At the PBEsol level, Mg₂EuAs₂ (space group P3̄m1) ((0001) plane strained biaxially by -0.5%) shows a strain perpendicular to the (0001) plane of 0.332 %.
At the HSE06 level, Zr2Sn (space group Cmmm) shows a Debye temperature derived from elastic moduli of 306.9 K.
At the PBEsol level, AlBN₂ (space group Pmc2₁) shows a vt (polycrystal) of 7.035 km s⁻¹ and a Debye temperature derived from elastic moduli of 1159 K.
According to PBEsol+DMFT, VRh (space group Cmmm) has a calculated E_gap of 0.00 eV.
According to r2SCAN, ZrPdGe (space group P-6m2) has a formation energy from the elements of -0.84 eV per atom.
At the PET-OMAD-S (machine-learned potential) level, ScTa₅ (space group P6̄2m) shows a volume per atom of 18.5 Å³ per atom.
According to RS-DDH, K₃TeH (space group Pm3̄m) has a calculated Eg (direct) of 4.677 eV.
At the PBEsol level, TiWCu (space group P4/nmm) (remark: without LO-TO splitting) shows a highest phonon wavenumber at q = 0 (without LO–TO splitting) of 286 cm-1.
At the WC level, TiGa (space group Amm2) shows a density of states within about 0.2 eV of the Fermi energy of 0.972 states/eV per atom.
At the HSE06 level, TiRu (space group P4/mmm) shows a calculated E_gap of 0.00 eV. In the lab, TiRu (B2, Pm-3m) shows a band gap of 0 eV (a metal, no gap).
At the HISS level, HfSe₂ (space group R3̄m) shows a calculated E_gap of 1.35 eV. Experimentally, HfSe2 (phase not stated) has a band gap of 1.13 eV (indirect, bulk).
According to PBEsol, SrO₂ (space group Immm) has a calculated E_gap of 2.04 eV.
At the PBEsol level, RbNa₂BN₂ (space group I4/mmm) shows a volume per atom of 15.7 Å³ per atom.
According to AM05, YSn₃Sb₄ (space group Pm3̄m) (remark: doubtful: the cell and its end members may not have kept one structure) has a formation energy referenced to the Fm3̄m phases of SnSb and YSb of 96.25 meV atom⁻¹.
At the HSE06 level, BeTe (space group P4₂/mnm) (at a pressure of 2 GPa) shows a volume per atom of 22.7 Å³ per atom.
According to MACE-MPA-0 (machine-learned potential), MgPtPdGe (space group Pmmm) (remark: without LO-TO splitting) has a highest phonon wavenumber at q = 0 (without LO–TO splitting) of 241 cm-1.
According to r2SCAN, CuY3N2S2 (space group P-4m2) (remark: without LO-TO splitting) has a highest phonon wavenumber at q = 0 (without LO–TO splitting) of 510 cm-1.
According to PBEsol, LaHfNi (space group P4/nmm) has an incompressibility of 84 GPa.
According to rVV10, Y2H2SeS3 (space group Pm) (+1.5% uniaxial strain along [010], other dimensions held) has a strain energy per atom of 1.174 meV atom⁻¹ and a uniaxial normal stress (compression negative) of 1.115 GPa.
At the PET-MAD-S 1.6+D3(BJ) (machine-learned potential) level, SnS2 (space group R-3m) (+1.6% biaxial strain in the (0001) plane, other dimensions held) (remark: without LO-TO splitting) shows a highest phonon wavenumber at q = 0 (without LO–TO splitting) of 360 cm-1. In experiments on unstrained SnS2 (P-3m1), the highest zone-centre phonon is 339 cm⁻¹ (single crystal, room-temperature far-infrared reflectivity).
According to r2SCAN+SOC, Ti₆Nb₂VZn₃ (space group Cmmm) ((001) plane strained biaxially by -1.2%) has a density of states within about 0.4 eV of the Fermi energy of 1.236 states/eV per atom, a strain energy per atom of 1.920 meV atom⁻¹ and a direction-averaged in-plane stress σip (positive for tension) of -1.756 GPa.
At the HSE06 level, Al₂B₄N₅Sb (space group R3) (lattice parameters set to Al₂B₄N₅As values) shows a calculated E_gap of 3.58 eV.
According to HISS+SOC, Pb₃Sn₃S₂Se₄ (space group P3̄m1) (+2.25% strain applied along the [11̄00] axis) has a strain energy per atom of 2.853 meV atom⁻¹ and a uniaxial normal stress (compression negative) of 1.252 GPa.
According to r2SCAN, LiCu₂VSeS₃ (space group Cm) has a formation energy from the elements of -0.88 eV per atom.
At the DD-r2SCANH level, O (space group Cmcm) (at 1.5 GPa) shows a calculated E_gap of 2.10 eV.
At the HSE06+BSE level, BaSF₆ (space group C2) shows an EB of the lowest-lying direct exciton of 2.176 eV, a first bright exciton energy EX of 4.002 eV and a n(589 nm) with excitonic effects of 1.681.
At the PBEsol level, Y₂Pt₃RhAl₂ (space group P3m1) shows a wavenumber of the lowest-lying optical phonon at the Brillouin zone centre (negative if imaginary) of 66.93 cm-1, a phonon-limited in-plane resistivity ρab at 300 K of 18.53 μΩ·cm, a phonon contribution to the c-axis resistivity at 300 K of 25.04 μΩ·cm, an electron-phonon coupling strength λ of 0.311 and an electronic MFP λe (T = 300 K) of 7.814 nm.
At the M06-SX level, PdSn₂ (space group Fm3̄m) shows a volume per atom of 22.5 Å³ per atom. Measurements on PdSn2 (I41/acd) find a volume of 21.37 Å³/atom (diffraction).
At the LDA level, Y₂CuAgSn (space group Amm2) shows a volume per atom of 21.1 Å³ per atom.
According to PBEsol, TiIrCoGe (space group I4̄m2) (+1% strain applied along the [001] axis) has a wavenumber of the lowest-lying optical phonon at the Brillouin zone centre (negative if imaginary) of 118.0 cm-1.
At the HSE06 level, PtTe₅ (space group P2/m) (under +2.25% shear between [010] and [100]) shows a density of states within about 0.2 eV of the Fermi energy of 0.120 states/eV per atom, a strain energy per atom of 1.686 meV atom⁻¹ and a tangential stress of 0.832 GPa.
According to HSE06, SrAg₂S₂ (space group P3̄m1) has a calculated E_gap of 1.83 eV.